DFT results

r2SCAN run on Zr2H3S2 (space group R3m) (remark: the magnetic order is undecided) finished: largest atomic moment = 0.05 μB, magnetisation = 0.04 T, size of the spin polarisation at Fermi level = 14 %, lead of parallel spins over the best other order = 1 meV per magnetic atom
r2SCAN+U run on GeV2O6 (space group C2/m) finished: largest atomic moment = 0.77 μB, magnetisation = 0.00 T, lead of parallel spins over the best other order = -1 meV per magnetic atom
r2SCAN run on Y2ScCS2 (space group P6_3/mmc) (remark: the magnetic order is undecided) finished: largest atomic moment = 0.29 μB, magnetisation = 0.06 T, size of the spin polarisation at Fermi level = 12 %, lead of parallel spins over the best other order = 3 meV per magnetic atom
r2SCAN run on Mn2HF3 (space group P2_1/c) finished: largest atomic moment = 4.23 μB, magnetisation = 0.00 T, lead of parallel spins over the best other order = -66 meV per magnetic atom
r2SCAN run on CaDy3Mn4B16 (space group Pm) (remark: 4f moments left out) finished: largest atomic moment = 2.10 μB, magnetisation = 0.01 T, size of the spin polarisation at Fermi level = 8 %, lead of parallel spins over the best other order = -28 meV per magnetic atom
r2SCAN run on ScFe (space group Pm-3m) finished: largest atomic moment = 2.68 μB, magnetisation = 0.51 T, size of the spin polarisation at Fermi level = 64 %, lead of parallel spins over the best other order = 19 meV per magnetic atom
r2SCAN+U+rVV10 run on CuNi2O3 (space group C2/m) finished: largest atomic moment = 1.65 μB, magnetisation = 0.00 T
r2SCAN run on Sn7Ir3O20 (space group Cmmm) finished: largest atomic moment = 0.48 μB, magnetisation = 0.00 T, lead of parallel spins over the best other order = -1 meV per magnetic atom
r2SCAN+U run on MnPtO3 (space group R-3) finished: largest atomic moment = 4.09 μB, magnetisation = 0.00 T, lead of parallel spins over the best other order = -20 meV per magnetic atom
r2SCAN run on Ta9Fe11Sb10 (space group P-4m2) (remark: the magnetic order is undecided) finished: largest atomic moment = 3.08 μB, magnetisation = 0.07 T, size of the spin polarisation at Fermi level = 100 %, lead of parallel spins over the best other order = 0.0 meV per magnetic atom
r2SCAN+U run on Bi2FeScO6 (space group Pc) finished: largest atomic moment = 3.93 μB, magnetisation = 0.00 T, lead of parallel spins over the best other order = -59 meV per magnetic atom
r2SCAN+U run on KBa2FeGe2O8 (space group P-3m1) finished: largest atomic moment = 4.07 μB, magnetisation = 0.00 T, lead of parallel spins over the best other order = -9 meV per magnetic atom
r2SCAN run on NiTaVO6 (space group C2/m) finished: largest atomic moment = 1.62 μB, magnetisation = 0.00 T, lead of parallel spins over the best other order = -8 meV per magnetic atom
r2SCAN run on YGa (space group Cmcm) finished: largest atomic moment = 0.10 μB, magnetisation = 0.06 T, size of the spin polarisation at Fermi level = 42 %, lead of parallel spins over the best other order = 10 meV per magnetic atom
r2SCAN+U run on NbMoO4 (space group P-42_1m) finished: largest atomic moment = 1.72 μB, magnetisation = 0.00 T, lead of parallel spins over the best other order = -6 meV per magnetic atom
r2SCAN run on MnCoGa2 (space group P2_1/c) finished: largest atomic moment = 3.81 μB, magnetisation = 0.00 T, size of the spin polarisation at Fermi level = 0.00 %, lead of parallel spins over the best other order = -16.9 meV per magnetic atom [lab value: MnCoGa2 (Fm-3m): saturation moment per atom = 0.335 μB (5 K, magnetometry)]
r2SCAN run on HfTaCo4 (space group F-43m) finished: largest atomic moment = 1.40 μB, magnetisation = 0.71 T, size of the spin polarisation at Fermi level = 43 %, lead of parallel spins over the best other order = 26 meV per magnetic atom
r2SCAN+rVV10 run on Cs6AuCd (space group Amm2) (remark: the magnetic order is undecided) finished: largest atomic moment = 0.03 μB, magnetisation = 0.01 T, size of the spin polarisation at Fermi level = 13 %
r2SCAN run on Ti3O4F (space group Immm) (remark: the magnetic order is undecided) finished: largest atomic moment = 0.37 μB, magnetisation = 0.12 T, size of the spin polarisation at Fermi level = 13 %, lead of parallel spins over the best other order = 0.0 meV per magnetic atom
r2SCAN run on NiSO4 (space group Cmcm) finished: largest atomic moment = 1.68 μB, magnetisation = 0.00 T, lead of parallel spins over the best other order = -16 meV per magnetic atom [lab value: ordered moment = 2.1 μB (CrVO4 type, for Ni, neutron diffraction)]
r2SCAN+U run on Sr3AgCu2O6 (space group Cmcm) finished: largest atomic moment = 0.54 μB, magnetisation = 0.00 T
r2SCAN run on FeNi8 (space group Cmmm) finished: largest atomic moment = 3.15 μB, magnetisation = 1.08 T, size of the spin polarisation at Fermi level = 67 %, lead of parallel spins over the best other order = 19 meV per magnetic atom
r2SCAN+U run on K2Ni2(SO4)3 (space group P2_13) (remark: the magnetic order is undecided) finished: largest atomic moment = 1.75 μB, magnetisation = 0.00 T, lead of parallel spins over the best other order = -2 meV per magnetic atom [lab value: ordered moment = 2.44 μB (cubic langbeinite, single crystal, for Ni, 0.7 K, pulsed-field magnetization up to 60 T)]
r2SCAN run on AlReO4 (space group I-4m2) finished: largest atomic moment = 0.75 μB, magnetisation = 0.00 T, size of the spin polarisation at Fermi level = 0.00 %, lead of parallel spins over the best other order = -6 meV per magnetic atom